Calculated properties

MgCdHg2Se4 [P3m1], neutral oxygen interstitial defect (O(i)), 32-atom cell / hybrid DFT (HSE06) / computed maximum gap around the Fermi energy 0.848 eV / computed energy gap between occupied and unoccupied states 0.848 eV
Zr2Sn3S5Se5 [P3m1], Br substituting for S (site 3 of 5), 1 in 15 / TM (remark: doubtful: the moment doesn't fit the electron count, so bands are partly filled on this k-mesh) / computed maximum gap around the Fermi energy 0.377 eV / computed energy gap between occupied and unoccupied states 0.000 eV
InPS3Se [P1] / hybrid DFT (HSE06) / computed maximum gap around the Fermi energy 3.211 eV / computed energy gap between occupied and unoccupied states 3.211 eV
MgO (magnesia), lead dopant on a magnesium site (PbMg), 1 in 27 / hybrid DFT (HSE06) / computed maximum gap around the Fermi energy 3.936 eV / computed energy gap between occupied and unoccupied states 3.936 eV [observed: undoped MgO (Fm-3m): band gap = 7.6 eV]
WMoS2Se2 [Pmn21], V substituting for W, 1 in 4 / hybrid DFT (HSE06) / computed maximum gap around the Fermi energy 0.845 eV / computed energy gap between occupied and unoccupied states 0.000 eV [observed: WMoS2Se2 (alloy, P63/mmc): optical gap = 1.74 eV (nanostructure, UV-Vis absorbance)]
HfZr3S4Se4 [P1], neutral selenium self-interstitial (Se(i)), 24-atom cell / M11 / computed maximum gap around the Fermi energy 5.425 eV / computed energy gap between occupied and unoccupied states 5.425 eV
Ba2AlNbO6 (barium aluminum niobate) [Fm-3m] / DFT (r2SCAN) / computed maximum gap around the Fermi energy 3.478 eV / computed energy gap between occupied and unoccupied states 3.478 eV
LiAlSi2O6 [C222], neutral aluminum self-interstitial (Al(i)), 40-atom cell / GAM / computed maximum gap around the Fermi energy 2.532 eV / computed energy gap between occupied and unoccupied states 0.910 eV
In2GaAl3N6 [Pm] / DD-PBE0 / computed maximum gap around the Fermi energy 2.768 eV / computed energy gap between occupied and unoccupied states 2.768 eV
K2CdO2 [Pbcn] / DSH / computed maximum gap around the Fermi energy 4.391 eV / computed energy gap between occupied and unoccupied states 4.391 eV
ZrSiO4 (zirconium orthosilicate) [I41/amd], tungsten dopant on a silicon site (WSi), 1 in 6 / LC-ωPBE (remark: doubtful) / computed maximum gap around the Fermi energy 7.885 eV [observed: undoped ZrSiO4 (body-centred tetragonal, I41/amd): band gap = 6.5 eV (approximate experimental value)]
RbBaRhF6 [F-43m] / hybrid DFT (HSE06) / computed maximum gap around the Fermi energy 4.721 eV / computed energy gap between occupied and unoccupied states 4.721 eV
Ga6AlAs7 [R3], neutral Ga vacancy (site 1 of 2), 42-atom cell / DD-PBE0 (remark: doubtful) / computed maximum gap around the Fermi energy 0.674 eV / net magnetic moment of the simulation cell (spin only) 3 μ_B / highest spin moment of any atom 0.218 μ_B
Pb6S5Se [P-3m1] / DFT (LDA) / computed maximum gap around the Fermi energy 0.249 eV / computed energy gap between occupied and unoccupied states 0.249 eV
MgB2C2 [Pnnm], neutral missing magnesium atom (VMg), 60-atom cell / DFT-PBEsol / computed maximum gap around the Fermi energy 1.067 eV / computed energy gap between occupied and unoccupied states 0.000 eV
cubic potassium tantalum oxide, sulfur dopant on an oxygen site (SO), 1 in 24 / PBE0 / computed maximum gap around the Fermi energy 3.739 eV / computed energy gap between occupied and unoccupied states 3.739 eV [observed: KTaO3 (Pm-3m): band gap = 3.5 eV (n-type)]
InGa2Al3Sb6 [Pm] / HISS / computed maximum gap around the Fermi energy 1.663 eV / computed energy gap between occupied and unoccupied states 1.663 eV
Cu2HgSnS4 [I-42m] / PBEsol0 / computed maximum gap around the Fermi energy 1.221 eV / computed energy gap between occupied and unoccupied states 1.221 eV [observed: band gap = 0.9 eV (powder, diffuse reflectance)]
La2ZnPtO6 [R-3] / mTASK / computed maximum gap around the Fermi energy 2.536 eV / computed energy gap between occupied and unoccupied states 2.536 eV
Cd8SSe7 [P3m1], indium dopant on a cadmium site (InCd) (site 7 of 8), 1 in 24 / hybrid DFT (HSE06) / computed maximum gap around the Fermi energy 1.035 eV / computed energy gap between occupied and unoccupied states 0.000 eV
Cd2GeAs4 [Pnma], vanadium dopant on a cadmium site, 1 in 8 / DFT (r2SCAN) (remark: doubtful: the k-points may have missed a band edge, or a crossing of bands) / computed maximum gap around the Fermi energy 0.541 eV / computed energy gap between occupied and unoccupied states 0.541 eV
Pb7S4Se3 [P1] / hybrid DFT (HSE06) / computed maximum gap around the Fermi energy 0.680 eV / computed energy gap between occupied and unoccupied states 0.680 eV
InAlPSb [P2221], arsenic dopant on an antimony site (AsSb), 6.25% As / hybrid DFT (HSE06) / computed maximum gap around the Fermi energy 0.981 eV / computed energy gap between occupied and unoccupied states 0.981 eV
B6As5Sb [Pm], silicon dopant on a boron site (SiB) (site 6 of 6), 1 in 24 / MS0 / computed maximum gap around the Fermi energy 1.245 eV / computed energy gap between occupied and unoccupied states 0.000 eV